DFT results

chalcopyrite CdGeAs2 (space group I-42d)
functional: BLYP
volume: 28.0 Å³ per atom

wurtzite indium mononitride
functional: vdW-DF2
elastic constant C33: 186 GPa
elastic constant C44: 44.2 GPa
elastic constant C66: 51.5 GPa
observed: InN (P63mc): C33 = 265 GPa (film, grazing-incidence inelastic x-ray scattering), C44 = 55 GPa (film, grazing-incidence inelastic x-ray scattering), C66 = 58 GPa (film, grazing-incidence inelastic x-ray scattering)

6H-B phase of NiBa₃Sb₂O₉, geometry optimized at the r²SCAN-D4 level
functional: PBEsol+U
remark: on the structure from r²SCAN+D4, of the electrons alone, at long wavelengths
refractive index: 2.18
birefringence: 0.0513

cubic zirconium tungstate (space group P2₁3)
functional: SCAN
volume: 17.6 Å³ per atom
observed: volume = 17.44 Å³/atom (diffraction)